First-principles data

We ran DFT-PBEsol on alpha-potassium acid fluoride and found that its lattice parameter along the a axis is 5.622 angstrom, its lattice constant c is 6.743 angstrom, its crystallographic density D_x is 2.434 g/cc, its mean nearest-neighbour (NN) spacing is 1.545 angstrom, its smallest first-neighbour distance of hydrogen is 1.148 angstrom and its maximum distance from H to its first-shell neighbors is 1.148 angstrom. Experiment gives it a = 5.67, c = 6.81 Å (tetragonal) and a density of 2.37 g/cm³ (α, relative density).

When the silver palladium bromide Ag2PdBr4 in P4/mmm (on the lattice of K2PdBr4) is calculated with DFT-PBE, the electron effective mass is 0.33 m_0.

When intermetallic NaHg2 in Fd-3m (at 2.5 GPa) is calculated with optB88-vdW (remark: doubtful), the DOS within ~0.2 eV of E_F is 0.317 states/eV per atom.

When the molybdenum chromium carbide MoCrC2 in P63/mmc (+1% biaxial strain in the (0001) plane, other dimensions held) is calculated with DFT-PBEsol, the strain energy per atom is 4.400 meV/atom and the half-trace of the in-plane stress tensor (compression negative) is 7.679 GPa.

When PbZnSnSe4 in I-4 (+1% uniaxial strain along [001]) is calculated with DFT-r2SCAN, the mean atomic volume is 31.6 Å3/atom.

When half-Heusler HfPtGe in F-43m is calculated with DFT-PBEsol, the electron effective mass is 1.00 m_0.

When a free-standing 2D crystal of bismuth indium selenide BiInSe3 (+3% biaxial strain in its plane) is calculated with DFT-PBEsol, the strain energy per atom is 12.88 meV/atom and the mean in-plane stress (σ_xx + σ_yy)/2 (negative in compression) is 2.448 N/m.

When the calcium chromium rhodium carbide Ca2Cr2Rh3C4 in Fmmm is calculated with DFT-PBE, the net magnetization is 0.00 μB per atom.

We ran DFT-PBEsol on Cs2TaNbO6 in P4/mmm and found that its compression modulus is 187 GPa.

When gallium(III) phosphate (GaPO4) in I-4 is calculated with DFT-r2SCAN (remark: doubtful), the reciprocal of the direction-averaged inverse hole effective mass is 4.579 m_0.

We ran DFT-PBEsol on the scandium gallium aluminum oxide ScGa2AlO6 in R3 (+2.4% uniaxial strain along [0001]) and found that its average transverse strain is -0.515 %.

When FeCoGeSi in P21 is calculated with DFT-PBEsol, the max. atomic spin moment m_s is 0.763 μB.

When Sn2SbBr in P-6m2 is calculated with DFT-r2SCAN, the Voigt–Reuss–Hill shear modulus is 14.64 GPa, the isotropic Young's modulus in the Voigt–Reuss–Hill (VRH) scheme is 38.69 GPa, the elastic tensor component C11 is 51.44 GPa, the elastic tensor component C12 is 24.95 GPa, the elastic tensor component C13 is 27.91 GPa and the elastic tensor component C33 is 62.16 GPa.

We ran rev-vdW-DF2 on CdCl2-type cadmium dibromide and found that its mean atomic volume is 29.7 Å3/atom.

When Ti2Ba2N3F3 in Cm (+2.4% biaxial strain in the (010) plane) is calculated with DFT-PBE, the maximum distance from F to its first-shell neighbors is 2.147 angstrom and the strain perpendicular to the (010) plane is -0.851 %.

When Cd3S2Se in P-3m1 is calculated with DFT-PBEsol, the mean atomic volume is 20.6 Å3/atom.

When SrZrO3 in Pnma is calculated with PW91, the calculated direct band gap is 3.651 eV.

When Co2SiO5 in Cmc21 is calculated with PBE+U, the lattice parameter along the a axis is 13.78 angstrom, the b-axis lattice constant is 5.141 angstrom and the lattice constant c is 5.173 angstrom.

When intermetallic ZrMn6GaSn5 in P-6m2 is calculated with DFT-PBE, the max. atomic spin moment m_s is 2.340 μB.

When ZrTaSiGe in Pmm2 is calculated with BLYP, the DOS within ~0.2 eV of E_F is 0.420 states/eV per atom.

We ran DFT-PBEsol on LiBeSb in P63mc (remark: without LO-TO splitting) and found that its maximum zone-center phonon frequency (no LO-TO splitting) is 462 cm⁻¹.

We ran optB88-vdW on the sodium iron tin oxide NaFeSn2O6 in C2/c (-0.8% biaxial strain in the (001) plane) (remark: not the ground state) and found that its calculated band gap is 0.46 eV.

When ordered PtGe0.25Si0.75 in Pm (+1% uniaxial strain along [010]) is calculated with DFT-PBE, the lattice parameter along the a axis is 5.691 angstrom, the b-axis lattice constant is 3.685 angstrom, the lattice constant c is 6.026 angstrom, the crystallographic density D_x is 12.32 g/cc, the mean nearest-neighbour (NN) spacing is 2.445 angstrom and the smallest first-neighbour distance of platinum is 2.416 angstrom.

We ran PBE+U on TiFe4GeO8 in I-4m2 and found that its net magnetization is 0.00 μB per atom.

When GaAl2P3 in Cm (+4.5% uniaxial strain along [001]) is calculated with CHGNet 0.3.0 (machine-learned potential), the mean atomic volume is 21.1 Å3/atom.

We ran SevenNet-l3i5 (machine-learned potential) on the scandium tantalum sulfide ScTaS2 in P-3m1 and found that its compression modulus is 127 GPa.

When intermetallic MgYAuPb in F-43m (+2% biaxial strain in the (001) plane) is calculated with revPBE, the calculated band gap is 0.00 eV.

We ran DFT-PBEsol on elemental manganese (Mn) in Fm-3m and found that its compression modulus is 311 GPa. As measured, Mn (I-43m) has a bulk modulus of 131 GPa (powder, X-ray diffraction in a diamond anvil cell to 42 GPa).

We ran DFT-r2SCAN on ordered Hf0.8Zr0.2N in I4/mmm and found that its mean atomic volume is 11.6 Å3/atom.

We ran DFT (LDA) on the lead titanium zirconium oxide Pb3TiZr2O9 in Cmmm (at 3 GPa) and found that its electron effective mass is 0.35 m_0.

We ran MACE-MPA-0 (machine-learned potential) on the chromium vanadium oxide CrVO3 in R32 (+2% biaxial strain in the (0001) plane, other dimensions held) and found that its strain energy per atom is 12.00 meV/atom and its half-trace of the in-plane stress tensor (compression negative) is 8.765 GPa.

We ran PBE+D3(BJ) on NbMo3Se8 in Pm and found that its crystallographic density D_x is 6.992 g/cc, its mean nearest-neighbour (NN) spacing is 2.548 angstrom, its lattice parameter along the a axis is 6.010 angstrom, its b-axis lattice constant is 3.294 angstrom, its lattice constant c is 12.19 angstrom and its cell angle beta (conventional cell) is 95.14 °.